Within PBEsol, CaCu5-type LaCo5 (P6/mmm) is found to have a V/N of 13.8 A^3/atom. Experiment gives LaCo5 (P6/mmm) a volume of 14.96 Å³/atom (diffraction).
Ni2AgSn (Fm-3m, no. 225) (+2.4% (111) biaxial strain, out-of-plane dimension fixed) was studied in revPBE (remark: doubtful: it includes the strain energy of another functional's geometry), where its strain-induced change in total energy equals 3.173 meV/atom.
NaTa3O8 (Pmmn, no. 59) was studied in PBEsol, where its calculated min. direct gap equals 3.130 eV.
CaBe2As2 (P-3m1, no. 164) was studied in MACE-MPA-0 (machine-learned potential), where its C44 equals 28.56 GPa, its Voigt-Reuss-Hill Poisson ratio ν_VRH equals 0.269, its longitudinal sound velocity vl (polycrystalline) equals 5.796 km/s, its transverse sound velocity vt of the polycrystalline aggregate equals 3.259 km/s and its Debye temperature ΘD from the average sound velocity equals 411.2 K.
ScInGa2O6 (R3, no. 146) was studied in MACE-MPA-0 (machine-learned potential), where its C44 equals 63.46 GPa, its Voigt-Reuss-Hill Poisson ratio ν_VRH equals 0.307, its longitudinal sound velocity vl (polycrystalline) equals 6.577 km/s, its transverse sound velocity vt of the polycrystalline aggregate equals 3.467 km/s and its Debye temperature ΘD from the average sound velocity equals 515.8 K.
Within PET-MAD-S 1.6 (machine-learned potential), NaBH4 (Cmcm) is found to have a formation enthalpy of -0.33 eV atom⁻¹. Measurements on NaBH4 (Fm-3m) find a formation enthalpy of -188.6 kJ/mol (298 K).
Within PBEsol, indium(III) arsenide (InAs) ((111) biaxial strain, ε = +1.2%) is found to have a strain-induced change in total energy of 2.647 meV/atom and an average of the two in-plane principal stresses (tension taken as positive) of 1.288 GPa.
orthorhombic perovskite lanthanum vanadium trioxide was studied in PBEsol, where its density ρ equals 6.727 g/cm^3, its mean distance to the closest neighbouring atom equals 2.065 angstrom, its a equals 5.503 angstrom, its length of lattice vector b equals 7.774 angstrom, its c lattice constant equals 5.490 angstrom and its V-site bond length averaged over the 6 nearest neighbours equals 1.984 angstrom. Experimentally, it has a = 5.556, b = 7.849, c = 5.553 Å (diffraction, on the paper's own axes).
Within PET-OMat-S (machine-learned potential), fluorite-type AuIn2 is found to have a K0 of 49 GPa.
ZnSnSeTe (P-6m2, no. 187) was studied in r²SCAN+D3(BJ), where its formation enthalpy equals -0.23 eV atom⁻¹.
Li4TeO5 (P-1, no. 2) ((010) biaxial strain, ε = -1.5%) was studied in PBE0@PBE, where its calculated min. direct gap equals 5.662 eV.
Within PBEsol, CdZn3O4 (Pm, no. 6) (under uniaxial strain of +1% in the [010] direction) is found to have a strain-induced change in total energy of 0.411 meV/atom and a uniaxial tensile stress (negative in compression) of 0.955 GPa.
Within PBEsol, YScAlN3 (Imm2, no. 44) is found to have a formation enthalpy of -1.58 eV atom⁻¹.
Within PBE, Sn6SiO8 (P63mc, no. 186) (under uniaxial strain of +0.5% in the [0001] direction) is found to have a V/N of 19.2 A^3/atom. Experiment gives unstrained Sn6SiO8 (P63mc) a volume of 18.77 Å³/atom (diffraction).
A 2D slab of W2Te3S was studied in r2SCAN (remark: doubtful), where its ionization potential equals 5.20 eV.
Within PBE, W4Mo (R-3m, no. 166) is found to have a DOS within ~0.2 eV of EF of 0.456 states/eV per atom.